CoC6N6H3 (P-31m): theory against experiment

Lattice constant a
- calculated, DFT-HSE06: 6.51 Å
- calculated, DFT-r2SCAN: 6.405 Å
- expt.: 6.43 Å (trigonal)
- expt.: 6.412 Å (8 K, neutron powder diffraction)

Lattice constant c
- calculated, DFT-HSE06: 5.531 Å
- calculated, DFT-r2SCAN: 5.6 Å
- expt.: 5.718 Å (8 K, neutron powder diffraction)